Calculated properties

- tetragonal Co1 Mn8 in #139: HSE06 (remark: not the ground state; doubtful) theoretical energy band gap 0.00 eV
- tetragonal dimercury difluoride in #139: r2SCAN+rVV10 unit-cell parameter a 3.594 Å, c-axis lattice parameter 11.01 Å, density 10.25 g cm⁻³ [experimental value: a = 3.66, c = 10.9 Å (calomel type (D3_1)), density 8.73 g/cm³ (given as specific gravity)]
- Pt6Ge2Si in P-62m: PBEsol volume per atom 14.9 Å3/atom
- In2Al2As3Sb in Amm2: r²SCAN lowest zone-center optical phonon frequency (negative if imaginary) 40.08 cm⁻¹, direction-averaged lattice contribution to the thermal conductivity at room temperature 17.85 W/(m·K), directionally averaged lattice thermal conductivity at room temperature without isotope scattering 17.94 W/(m·K)
- hexagonal Ag2 Sc1 Zn3 in #191: HSE06 theoretical energy band gap 0.00 eV
- scheelite-type yttrium vanadate, biaxial ε_∥ = -3%, (100) plane: AM05 theoretical energy band gap 2.68 eV [experimental value: unstrained YVO4 (I41/amd): band gap 3.78 eV (optical absorption)]
- monoclinic Al1 Na1 S2 in #15, cell parameters taken from InAlS2: MACE-MPA-0 (machine-learned potential) (remark: without LO-TO splitting) maximum zone-center phonon frequency (no LO-TO splitting) 466 cm⁻¹
- trigonal C1 Hf6 N1 O1 in #149, [1-100] axis strained uniaxially by -1.5%: r²SCAN (remark: without LO-TO splitting) maximum zone-center phonon frequency (no LO-TO splitting) 614 cm⁻¹